## NiAs-type IrSn in #194, manganese incorporated on the iridium sublattice (Mn_{Ir}), 16.7% Mn substitution
PBEsol results
density of states within about 0.4 eV of the Fermi level: 0.545 states/eV per atom
spin polarisation near the Fermi level: -21.32 %
net spin moment of the cell: 3.393 μB
largest spin moment on one atom: 3.334 μB

## orthorhombic NiAgCu2In8 in #21, cobalt incorporated on the copper sublattice (Co_{Cu}) (next to 8 In and 2 Ni), 1 out of 6
r²SCAN+rVV10 results
density of states within about 0.4 eV of the Fermi level: 0.396 states/eV per atom

## D019 Fe3Ge
PBEsol results
density of states within about 0.4 eV of the Fermi level: 0.861 states/eV per atom
spin polarisation near the Fermi level: -22.10 %
largest spin moment on one atom: 2.109 μB
experiment: ordered moment 2 μB (hexagonal kagome, Mn3Sn type, for Fe)

## Ba2MgZn3Ga4 in P-4m2, neutral Ba interstitial, 30-atom cell
LDA results
density of states within about 0.4 eV of the Fermi level: 0.432 states/eV per atom

## cubic La6Al2O in #225
PBEsol results
density of states within about 0.4 eV of the Fermi level: 1.083 states/eV per atom

## Nb2Zn3Ga in R-3m, Hf substituting for Nb, 1 in 8
optB88-vdW results
density of states within about 0.4 eV of the Fermi level: 0.476 states/eV per atom

## trigonal La3Cu8Zn in #156, neutral lanthanum-on-copper antisite defect (La_{Cu}) (next to 6 Cu and 6 La), 36-site supercell
r²SCAN+SOC results
density of states within about 0.4 eV of the Fermi level: 0.531 states/eV per atom

## tetragonal ScHfPd6 in #123
PBEsol results
remark: doubtful
density of states within about 0.4 eV of the Fermi level: 0.387 states/eV per atom

## tetragonal Cs2WSBr5 in #107, nitrogen incorporated on the sulfur sublattice (N_{S}), 1 out of 4
HSE06 results
density of states within about 0.4 eV of the Fermi level: 0.247 states/eV per atom

## cubic ordered HfSi0.75Ge0.25 in #221
PBEsol results
density of states within about 0.4 eV of the Fermi level: 0.287 states/eV per atom
shear modulus (Hill average): 44.54 GPa
Young's modulus (Hill average): 119.7 GPa
highest zone-centre vibration of the computed cell: 345.2 cm⁻¹
energy of mixing from HfSi and HfGe in the Fm-3m structure: 1.584 meV/atom
Poisson's ratio (Hill average): 0.344

## AlB2-type VB2 in P6/mmm
HSE06 results
density of states within about 0.4 eV of the Fermi level: 0.275 states/eV per atom

## orthorhombic Ta3WS6Se2 in #44
LDA results
density of states within about 0.4 eV of the Fermi level: 0.532 states/eV per atom

## hexagonal Zr3Hf3GeSi2 in #189
PBEsol results
density of states within about 0.4 eV of the Fermi level: 0.660 states/eV per atom

## tetragonal Mg3Si2 in #127, arsenic incorporated on the silicon sublattice (As_{Si}), 1 out of 16
HSE06 results
density of states within about 0.4 eV of the Fermi level: 0.265 states/eV per atom

## tetragonal Mg4GaSn3 in #123, neutral gallium-on-tin antisite defect (Ga_{Sn}) (site 1 of 2), 32-site supercell
r2SCAN results
remark: doubtful
density of states within about 0.4 eV of the Fermi level: 0.408 states/eV per atom

## tetragonal LaAl2Si2 in #139, neutral lanthanum-site vacancy (V_{La}), 45-site supercell
LDA results
density of states within about 0.4 eV of the Fermi level: 0.451 states/eV per atom

## MgMn2Pd5 in I4/mmm
r2SCAN results
density of states within about 0.4 eV of the Fermi level: 0.312 states/eV per atom
largest spin moment on one atom: 4.200 μB

## tetragonal TaNb2Si2 in #127, neutral silicon-site vacancy (V_{Si}), 30-site supercell
PBEsol results
density of states within about 0.4 eV of the Fermi level: 0.487 states/eV per atom

## fluorite-type platinum dialuminide in #225, antimony incorporated on the platinum sublattice (Sb_{Pt}), 1 out of 16
TM results
density of states within about 0.4 eV of the Fermi level: 0.366 states/eV per atom

## trigonal Zr3Ti2NbN6 in #156
OFR2 results
density of states within about 0.4 eV of the Fermi level: 0.396 states/eV per atom

## AlB2-type ZrB2 in P6/mmm, Au substituting for Zr, 1 in 8
LDA results
density of states within about 0.4 eV of the Fermi level: 0.169 states/eV per atom

## tetragonal La6AlBi in #123, tin incorporated on the aluminum sublattice (Sn_{Al}), 1 out of 4
LDA results
density of states within about 0.4 eV of the Fermi level: 1.129 states/eV per atom

## cubic Zr6BiSb in #200
LDA results
density of states within about 0.4 eV of the Fermi level: 1.340 states/eV per atom

## Pd5HgP in P4/mmm, Au substituting for Hg, 1 in 4
HSE06 results
density of states within about 0.4 eV of the Fermi level: 0.309 states/eV per atom

## trigonal discandium carbide in #164, lithium incorporated on the scandium sublattice (Li_{Sc}), 1 out of 18
r²SCAN+D3(BJ)-ATM+SOC results
density of states within about 0.4 eV of the Fermi level: 0.640 states/eV per atom

## monoclinic LaPd6Te2 in #8, neutral palladium-site vacancy (V_{Pd}) (next to 4 La and 8 Pd), 36-site supercell
PBEsol results
density of states within about 0.4 eV of the Fermi level: 0.499 states/eV per atom

## trigonal In3As2Sb in #164, neutral arsenic-on-indium antisite defect (As_{In}) (next to 6 As), 24-site supercell
HSE12s results
density of states within about 0.4 eV of the Fermi level: 0.359 states/eV per atom

## trigonal Ti8In2C3N3 in #164
r²SCAN+SOC results
density of states within about 0.4 eV of the Fermi level: 0.331 states/eV per atom

## Lu3Pd4 in R-3, Au substituting for Pd (site 2 of 3), 1 in 16
HSE06 results
density of states within about 0.4 eV of the Fermi level: 0.392 states/eV per atom

## tetragonal PtAu2Zn in #123, neutral gold-site vacancy (V_{Au}), 32-site supercell
v2-sregTM results
density of states within about 0.4 eV of the Fermi level: 0.218 states/eV per atom

## monoclinic HfZrTiNi4As4 in #6
mBEEF results
remark: doubtful: the average over energy may be far from the value at the Fermi level itself, and can even change the other way
density of states within about 0.4 eV of the Fermi level: 0.368 states/eV per atom

## B11 TiAu in #129, lead incorporated on the titanium sublattice (Pb_{Ti}), 1 out of 16
WC results
density of states within about 0.4 eV of the Fermi level: 0.636 states/eV per atom